DFT results

Calculations on AlCrS3 (space group Pnma) with r2SCAN shifted to the HSE06 gap yield an index of refraction along a at a wavelength of 589 nm of 2.50, an index of refraction for b-polarized light (589 nm) of 2.64 and a c-axis refractive index at 589 nm of 2.52.
With r2SCAN+U, we obtain for GaTiF6 (space group P-1) a Ti atomic magnetic moment μ(Ti) of 0.72 μB.
With r²SCAN, we obtain for Ca2BiNbO6 (space group Cmc21) an electron DOS effective mass of 2.7 m_0, an effective density of states for electrons at T = 300 K of 1.1e+20 cm⁻³, an energy distance from the lowest conduction band to the next of 0.54 eV, an effective hole mass of 4.5 m_0, a hole density-of-states effective mass of 6.4 m_0 and a hole effective density of states (Nv) at 300 K of 4e+20 cm⁻³.
With r2SCAN+rVV10, we obtain for C7H16NPSi (space group P21/m) a C44 of 3.4 GPa, a C55 of 7.8 GPa, a C66 of 3.0 GPa, a C15 of 1.4 GPa, a C25 of 0.2 GPa and a C35 of -1.8 GPa.
With r²SCAN, we obtain for Mn (space group P4132) a volume of 14.3 A^3/atom. Experiment gives it a volume of 12.59 Å³/atom (diffraction).
Calculations on Pt3Au3Te8 (space group R-3m) with r2SCAN+rVV10 yield a Fermi-level density of states of 0.45 per eV per atom.
With r2SCAN+rVV10, we obtain for ScSe2S (space group Cmcm) an electric field gradient V_zz at Sc of -0.72 ×10²¹ V/m², a scandium electric field gradient (EFG) asymmetry parameter of 0.01, a Sc quadrupolar coupling magnitude of 3.81 MHz, a highest Sc NQR frequency of 0.817 MHz, an electric field gradient V_zz at S of -3.05 ×10²¹ V/m² and a sulfur electric field gradient (EFG) asymmetry parameter of 0.05.
Calculations on MnSnO4 (space group I-4m2) with r2SCAN+U yield an electric field gradient V_zz at Mn of -3.28 ×10²¹ V/m², a manganese electric field gradient (EFG) asymmetry parameter of 0.00, a Mn quadrupolar coupling magnitude of 26.2 MHz, a highest Mn NQR frequency of 7.85 MHz, an electric field gradient V_zz at Sn of 1.32 ×10²¹ V/m² and a tin electric field gradient (EFG) asymmetry parameter of 0.00.